DFT results

Q: What does r2SCAN+rVV10 give for the (10-10) surface of GeSiN₂ (P3m1, #156)?
A: The surface energy γ is 0.79 J/m2.

Task: estimate the DFT (r2SCAN) result for Bi₂P₃N₇ (P-42₁m, #113).
Answer: atomic volume 12.2 A^3/atom

Q: What does r2SCAN+rVV10 give for the (101) surface of CSe₂ (carbon diselenide) (Cmce, #64)?
A: The surface energy γ is 0.14 J/m2.

Experimentally, Ca2CuO3 (Immm) has a volume of 12.56 Å³/atom (diffraction).
Q: What does r2SCAN+U give for Ca₂CuO₃ (dicalcium cuprate) (Immm, #71)?
A: The atomic volume is 12.4 A^3/atom.

Q: What does rev-vdW-DF2 give for ZrMo₈O₂₆ (P-1, #2)?
A: The E_form is -2.14 eV per atom.

Q: What does r2SCAN+rVV10 give for Er₁₁Ga₂Si₁₀ (Immm, #71)?
A: The ħω_p (max) is 5.09 eV and the ratio of the largest to the intermediate principal plasma frequency is 2.7.

Task: estimate the DFT (r2SCAN) result for NaCaTiTaO6 (P21).
Answer: E_form -3.17 eV per atom

Q: What does HSEsol give for In₂AlSb₃ (I-4m2, #119)?
A: The calculated band gap Eg is 0.99 eV.

Q: What does DFT (r2SCAN) give for Ti₆Ga₂O (Fm-3m, #225)?
A: The atomic volume is 14.7 A^3/atom.

Q: What does DFT (r2SCAN) give for YMgSi (P63/mmc)?
A: The E_form is -0.49 eV per atom.

Q: What does r2SCAN+U give for Cu₃Ga₂VO₆ (P6₃/mcm, #193)?
A: The E_form is -1.67 eV per atom.

Task: estimate the hybrid DFT (HSE06) result for β-aluminum titanate (Cmcm, #63).
Answer: optical dielectric constant 3.63, frequency of the lowest-lying optic mode at the zone centre 162 1/cm, highest optical phonon frequency for q → 0 including the nonanalytic term 975 1/cm, static birefringence 1.98 and lowest polar phonon frequency 162 1/cm